DFT results

| Compound | Symmetry | measured | Method | Remark | Result |
|---|---|---|---|---|---|
| NaBrO3 (sodium bromate) | #198 | a = 6.707 Å (295 K) | r2SCANh | - | cell length a 6.654 Å |
| Na2Be4(B2O5)(BO3)2 | #1 | - | DFT-r2SCAN | - | cell length a 8.838 Å; b lattice parameter 12.719 Å; c 15.224 Å; unit cell angle ∠(b, c) 90.01 °; unit-cell parameter γ 69.59 ° |
| BaEu2ZnO5 | #62 | a = 7.179, b = 12.536, c = 5.791 Å (orthorhombic green phase (BaY2CuO5 type), (Pbnm setting, x-ray powder Rietveld refinement, on the paper's own axes) | BLYP | - | cell length a 12.780 Å; b lattice parameter 5.894 Å; c 7.396 Å |
| Fe2(SeO3)3 (iron(III) selenite) | #176 | a = 7.872, c = 7.326 Å (single crystal, single-crystal X-ray diffraction) | LAK | - | cell length a 7.939 Å; c 7.410 Å |
| LaCu2 | #191 | a = 4.345, c = 3.819 Å (diffraction) | revTPSS | - | cell length a 4.276 Å; c 3.784 Å |
| rock-salt TaC | Fm-3m | a = 4.455 Å (cubic) | r2SCAN+rVV10 | - | cell length a 4.454 Å |
| triclinic cupric tungstate | - | a = 4.709, b = 5.845, c = 4.884 Å (triclinic cuproscheelite, powder x-ray diffraction, on the paper's own axes) | optB88-vdW | - | cell length a 4.725 Å; b lattice parameter 4.916 Å; c 5.936 Å; unit cell angle ∠(b, c) 87.65 °; lattice angle β 82.31 °; unit-cell parameter γ 87.10 ° |
| SrB6 (strontium boride) | #221 | a = 4.193 Å | r2SCAN+rVV10 | - | cell length a 4.183 Å |
| hcp holmium | - | a = 3.583 Å (hcp, single crystal, 293 K, X-ray diffraction) | BLYP | - | cell length a 3.637 Å; c 5.637 Å |
| hexagonal Mn5Si3 | P63/mcm | a = 6.898, c = 4.802 Å (hexagonal D8_8) | BLYP | - | cell length a 6.989 Å; c 4.892 Å |
| zinc blende mercury(II) selenide | - | a = 6.07 Å (zinc blende, 300 K) | RPBE | - | cell length a 6.354 Å |
| zircon-type YAsO4 | I41/amd | a = 7.039, c = 6.272 Å (chernovite, single crystal) | B3LYP | - | cell length a 7.121 Å; c 6.345 Å |
| zinc blende mercury(II) telluride | - | a = 6.444 Å (coloradoite) | RPBE | - | cell length a 6.756 Å |
| SnGeS3 | P21/c | b = 10.22, c = 6.873 Å (on the paper's own axes) | B3LYP | it relaxed far from the starting structure | cell length a 11.250 Å; b lattice parameter 11.402 Å; c 7.001 Å; lattice angle β 97.47 ° |
| BiCdO2Cl | #11 | a = 7.588, b = 4.14, c = 6.059 Å (293 K, powder X-ray diffraction, on the paper's own axes) | optB88-vdW | - | cell length a 6.140 Å; b lattice parameter 4.206 Å; c 7.610 Å; lattice angle β 100.57 ° |
| Heusler Rh2MnSn | #225 | a = 6.242 Å (L2_1 Heusler, 293 K) | PBE0 | - | cell length a 6.259 Å |